{"formula": "CdI2-type MgI2", "xc": "revPBE", "remark": "it relaxed far from the starting structure", "volume [Å³/atom]": 49.9, "experiment": "volume 34.18 Å³/atom (150 K, diffraction)"}
{"formula": "Zn2CaP2", "sg": "P-3m1, no. 164", "xc": "RPBE", "volume [Å³/atom]": 20.0, "experiment": "volume 19.31 Å³/atom (diffraction)"}
{"formula": "δ-MoN", "sg": "P63mc, no. 186", "xc": "PBE", "volume [Å³/atom]": 10.1, "experiment": "volume 10.01 Å³/atom (diffraction)"}
{"formula": "C15 Pt2Ce", "xc": "rev-vdW-DF2", "volume [Å³/atom]": 19.2}
{"formula": "Hg3AsS4Cl", "sg": "P63mc, no. 186", "xc": "PBE", "volume [Å³/atom]": 27.4}
{"formula": "LaSbS2Br2", "sg": "P21/c, no. 14", "xc": "HSE06", "volume [Å³/atom]": 30.4, "experiment": "volume 28.48 Å³/atom (diffraction)"}
{"formula": "Nb2C", "sg": "Pnma, no. 62", "xc": "optB86b-vdW", "volume [Å³/atom]": 14.0}
{"formula": "A15 V3Ir", "sg": "Pm-3n", "xc": "rev-vdW-DF2", "volume [Å³/atom]": 13.4, "experiment": "volume 13.70 Å³/atom (diffraction)"}
{"formula": "demicheleite-(I) (BiSI)", "sg": "Pnma, no. 62", "xc": "optB88-vdW", "volume [Å³/atom]": 31.6, "experiment": "volume 29.62 Å³/atom (diffraction)"}
{"formula": "rhombohedral BiI3", "xc": "r2SCANh", "volume [Å³/atom]": 46.3, "experiment": "volume 42.23 Å³/atom (diffraction)"}
{"formula": "InNaTe2", "sg": "I4/mcm, no. 140", "xc": "PBEsol", "volume [Å³/atom]": 30.2, "experiment": "volume 31.53 Å³/atom (diffraction)"}
{"formula": "InBa3S4Cl", "sg": "I4/mcm, no. 140", "xc": "BEEF-vdW", "volume [Å³/atom]": 29.3, "experiment": "volume 27.93 Å³/atom (296 K, diffraction)"}
{"formula": "Au2Zr", "sg": "I4/mmm, no. 139", "xc": "vdW-DF2", "volume [Å³/atom]": 21.0}
{"formula": "α-TaBiO4", "xc": "SCAN", "volume [Å³/atom]": 13.8, "experiment": "volume 13.72 Å³/atom (diffraction)"}
{"formula": "CaCu5-type Ni5La", "xc": "vdW-DF2", "volume [Å³/atom]": 15.7, "experiment": "volume 14.42 Å³/atom (diffraction)"}
{"formula": "TaCl3", "sg": "C2/m", "xc": "vdW-DF3-opt2", "volume [Å³/atom]": 22.7, "experiment": "TaCl3 (Fd-3m): volume 41.17 Å³/atom (diffraction)"}
{"formula": "Ni2TiAl", "sg": "Fm-3m", "xc": "PET-OMat (a learned potential that was trained on PBE), at its own relaxed structure and not DFT's", "volume [Å³/atom]": 12.7}
{"formula": "Ag2RbSbS4", "sg": "P3221, no. 154", "xc": "MS2", "volume [Å³/atom]": 26.8, "experiment": "volume 26.49 Å³/atom (diffraction)"}
{"formula": "In3Pd2", "sg": "P-3m1, no. 164", "xc": "MS2", "volume [Å³/atom]": 19.7}
{"formula": "Na2In2SiS6", "sg": "Cc", "xc": "optB88-vdW", "volume [Å³/atom]": 25.0, "experiment": "volume 24.43 Å³/atom (293 K, diffraction)"}
{"formula": "B2 YIr", "sg": "Pm-3m", "xc": "B3LYP", "volume [Å³/atom]": 20.6, "experiment": "volume 19.65 Å³/atom (diffraction)"}
{"formula": "lacunar spinel V4GaSe8", "sg": "F-43m, no. 216", "xc": "PBE", "volume [Å³/atom]": 20.6, "experiment": "volume 20.02 Å³/atom (diffraction)"}
{"formula": "orthorhombic SnCd2O4", "xc": "r²SCAN", "volume [Å³/atom]": 12.7, "experiment": "volume 12.51 Å³/atom (diffraction)"}
{"formula": "InHg7S6Cl5", "sg": "P-1, no. 2", "xc": "r²SCAN", "volume [Å³/atom]": 26.2, "experiment": "volume 25.02 Å³/atom (293 K, diffraction)"}
{"formula": "HgCdSBr", "sg": "Cmmm", "xc": "BLYP", "volume [Å³/atom]": 82.9}
{"formula": "monoclinic KClO3", "sg": "P21/m", "xc": "HSE06", "volume [Å³/atom]": 18.1, "experiment": "volume 17.05 Å³/atom (diffraction)"}
{"formula": "β-PdH", "xc": "revTPSS", "volume [Å³/atom]": 8.5, "experiment": "volume 8.12 Å³/atom (diffraction)"}
{"formula": "double perovskite AgTlCs2Br6", "xc": "revPBE", "volume [Å³/atom]": 38.5}
{"formula": "Ni3Sn-type Al3La", "sg": "P63/mmc, no. 194", "xc": "HSE06", "volume [Å³/atom]": 22.3}
{"formula": "alpha-BeCl2", "sg": "Ibam", "xc": "optB86b-vdW", "volume [Å³/atom]": 21.8, "experiment": "volume 22.58 Å³/atom (diffraction)"}
{"formula": "B1 HfN", "xc": "B3LYP", "volume [Å³/atom]": 11.9, "experiment": "volume 11.53 Å³/atom (diffraction)"}
{"formula": "D023 Al3Hf", "xc": "r2SCAN-L", "volume [Å³/atom]": 16.8}